DFT results

r2SCAN+rVV10 gives FrBaNbS4 (francium barium niobium sulfide) (space group P2_1/m) a computed lowest direct bandgap of 2.68 eV, a computed band gap with SOC of 2.57 eV and a computed direct band gap with SOC of 2.67 eV.
r2SCAN meta-GGA gives Cu2OF2 (space group Fddd) a computed lowest direct bandgap of 1.47 eV.
HSE06 hybrid DFT predicts that Cd4AsTe2I (space group I-42m) has a computed lowest direct bandgap of 1.51 eV, a computed band gap with SOC of 1.27 eV and a computed direct band gap with SOC of 1.27 eV.
HSE06 hybrid DFT gives trigonal chromium(III) sulfide a computed lowest direct bandgap of 1.38 eV. Measurements on Cr2S3 (R-3) find a band gap of 0.98 eV (powder, UV-Vis absorption).